rhombohedral ordered Ga0.75Al0.25As0.5Sb0.5 (R3m), +2.25% (0001) biaxial strain by DFT-PBE -> volume 27.9 Å³ per atom
tetradymite-type Sb2SeTe2 (R-3m), -0.75% biaxial strain in the (0001) plane by DFT (LDA) -> volume 29.0 Å³ per atom; vs experiment: unstrained Sb2SeTe2 (R-3m): volume = 30.32 Å³/atom (302 K, diffraction)
gamma-Si3N4 (Fd-3m) by DFT (LDA) -> volume 8.1 Å³ per atom; vs experiment: Si3N4 (P63/m): volume = 10.39 Å³/atom (200 K, diffraction)
B2 TaMo, +1.5% (111) biaxial strain by SevenNet-l3i5 (machine-learned potential) -> volume 17.1 Å³ per atom
TiCo2Al (P4/mmm), -3% uniaxial strain along [001] by EAM (force field) (remark: doubtful: it relaxed to a cell whose proportions differ from the given one's by over 8%) -> volume 13.9 Å³ per atom
cubic PbSnO3 (Pm-3m), at 10 gigapascals by PET-MAD-S 1.6+D3(BJ) (machine-learned potential) -> volume 12.8 Å³ per atom; vs experiment: PbSnO3 (Fd-3m) at ambient pressure: volume = 15.39 Å³/atom (diffraction)
monoclinic BAlAsSb (Pm) by WC -> volume 21.0 Å³ per atom
cubic perovskite CaMoO3 (Pm-3m), at 12 GPa by DFT-PBE -> volume 11.7 Å³ per atom; vs experiment: CaMoO3 (Pnma) at ambient pressure: volume = 11.84 Å³/atom (diffraction)
trigonal HfTi2O6 (P-3m1) by MACE-MPA-0 (machine-learned potential) -> volume 9.9 Å³ per atom
Ti3Ni3Ge2Si (P-6) by DFT-PBE -> volume 13.8 Å³ per atom
rhombohedral ordered SnSe0.5Te0.5 (R-3m), +1.5% uniaxial strain parallel to [1-100] by DFT-PBE -> volume 30.4 Å³ per atom
monoclinic Pb2O3 (P2_1/c) by MACE-MPA-0 (machine-learned potential) -> volume 16.4 Å³ per atom; vs experiment: volume = 15.28 Å³/atom (diffraction)
orthorhombic AuTe2Cl (Cmcm), at 0.5 gigapascals by DFT-PBE -> volume 27.8 Å³ per atom; vs experiment: AuTe2Cl (Cmcm) at ambient pressure: volume = 26.16 Å³/atom (diffraction)
bcc La by DFT-PBEsol -> volume 35.0 Å³ per atom; vs experiment: La (Fm-3m): volume = 37.13 Å³/atom (diffraction)
hexagonal diamond Si (P6_3/mmc), +0.5% uniaxial strain parallel to [1-100] by SCC-DFTB (tight binding) -> volume 20.4 Å³ per atom; vs experiment: unstrained Si (Fd-3m): volume = 20.02 Å³/atom (diffraction)
trigonal ordered CuCl0.75Br0.25 (P3m1), +2.4% uniaxial strain parallel to [1-100] by DFT-PBEsol -> volume 19.3 Å³ per atom